Calculated properties

- intermetallic Sr2Ag5Zn5 (space group Pmmm): r2SCAN London magnetic penetration depth of the defect-free crystal (r2SCAN plus any SOC correction) 39 nm, clean-limit coherence length (r2SCAN, with any SOC correction) 1060 nm, product λ⟨ω²⟩ of EPC constant and mean square phonon frequency in r2SCAN, with any SOC correction 62 meV², Allen-Dynes logarithmic average frequency ωln (r2SCAN, any SOC correction included) 9.7 meV
- ThRu3C (thorium ruthenium carbide) (space group Pm-3m): r2SCAN ħω_p (r²SCAN) 4.79 eV, r2SCAN resistivity of a square wire of width 8 nm at 300 K 34.0 uOhm cm, Ziman resistivity ρe-ph at T = 77 K 1.70 uOhm cm, Drude relaxation time at 300 K (r2SCAN) 18.5 fs, phonon-limited (1/ρ)(dρ/dT) at T = 300 K from r2SCAN 0.368 % per K, resistivity anisotropy ρ_max/ρ_min (r2SCAN) 1.00
- HfSiO4 (space group I4_1/amd): Boltzmann equation in r2SCAN fraction of the phonon thermal conductivity carried by interband tunneling at 300 K (r2SCAN BTE) 1.60 %, lattice thermal conductivity anisotropy ratio κ_max/κ_min at 300 K (BTE, r2SCAN) 1.15, lowest principal lattice thermal conductivity at 300 K from the phonon Boltzmann equation with r2SCAN force constants 19.34 W/(m·K), average phonon broadening relative to mode frequency at 300 K from the BTE with the r2SCAN functional 1.00 %, isotropic average of the lattice thermal conductivity at 300 K at the r2SCAN level 20.3 W/(m·K) [experiment: thermal conductivity 13.3 W/(m K) (polycrystal, 97.6% dense, 303 K, laser flash and hot disk)]
- LiCdBO3 (space group P-1): r2SCAN modulus of rigidity 35 GPa, Young modulus 92 GPa
- (110) intermetallic MoCr3 surface (space group Cmcm): r2SCAN γ_surf 2.97 J m-2
- Sc3ReO (space group C2/m), (100) surface: r2SCAN γ_surf 1.39 J m-2
- TiRhAs (titanium rhodium arsenide) (space group Pnma): r2SCAN mean atomic volume 14.9 Å3/atom [experiment: volume 14.88 Å³/atom (diffraction)]
- monoclinic In2Ge2O7: r2SCANh total magnetic moment per atom 0.00 μB/atom
- Pr5Co2B6 (praseodymium cobalt boride) (space group R-3m): r2SCAN, with independent particles film extinction coefficient at 193 nm 1.81, film refractive index at 193 nm 1.33, thickness for OD 3 at 193 nm 61 nm
- lithiotantite (LiTa3O8): HSE06 calculated lowest direct bandgap 5.32 eV
- InGa2AlO6 (space group C2/c): PBEsol bulk elastic modulus 172 GPa
- zinc blende Sn0.5Ge0.5: r2SCAN+rVV10 E_f 0.03 eV/atom
- Ti6ON (space group P-31c): r2SCAN+DMFT at 600 K with no U on the anions ∫σ_DMFT(ω)dω/∫σ_band(ω)dω for ħω below 0.5 eV 102 %, daylight transmittance of a 10 nm film of the metal from dynamical mean-field theory 23 %, solar-weighted absorptance of a smooth, flat surface from dynamical mean-field theory 44.9 %, DMFT absorption coefficient at 5000 nm 14.0 per μm, R(5000 nm) from DMFT 68 %, band gap in the paramagnetic state (DMFT optics) 0.0 eV
- Y4HfN4 (yttrium hafnium nitride) (space group I4/m): Ziman's formula (on r2SCAN's electron-phonon coupling, with PBEsol's spin-orbit correction) r2SCAN phonon-limited temperature coefficient of resistivity α at 300 K with any correction for spin-orbit coupling 0.431 % per K
- Dy3AlS6 (space group Cmc21): r2SCAN (remark: 4f moments left out) total magnetic moment per atom 0.00 μB/atom
- LN-type ZnTiO3: r2SCAN ε_elec from r2SCAN 5.52